Calculated properties

Compound & Space group & Case & lab value & Theory & Mean atomic volume [A^3/atom] \\
\hline
Y3ScIr4 & P4/mmm & - & - & PBEsol & 18.5 \\
Ni$_{3}$PdIn$_{4}$ & Im$\bar{3}$m & - & - & r2SCAN & 15.8 \\
ordered Hf$_{0.5}$Zr$_{0.5}$VGe & I4mm & - & - & MACE-MPA-0 (machine-learned potential) & 16.9 \\
ordered Sn$_{0.75}$Ge$_{0.25}$O$_{2}$ & P$\bar{4}$m2 & at 10 GPa & - & r²SCAN+D3(BJ)-ATM & 12.1 \\
CdPb$_{3}$Se$_{3}$Te & R3m & - & - & r²SCAN+SOC & 32.8 \\
SnGe & Pmma & - & - & GFN1-xTB (tight binding) & 28.3 \\
ScAlO3 & R-3 & - & ScAlO3 (Pnma): volume = 9.30 Å³/atom (diffraction) & LDA & 9.7 \\
ordered LiBa$_{0.5}$Sr$_{0.5}$Sb & P$\bar{3}$m1 & - & - & PET-OMAD-S+D3(BJ) (machine-learned potential) & 26.9 \\